Calculated properties

compound; space group; theory; result; lab value
AlB2-type scandium diboride; -; r²SCAN; mean atomic volume 10.1 Å³ per atom; volume 10.08 Å³/atom (diffraction)
Ba2InSe5Sm; Cmc21, No. 36; vdW-DF3-opt2; formation energy per atom -1.68 eV atom⁻¹; -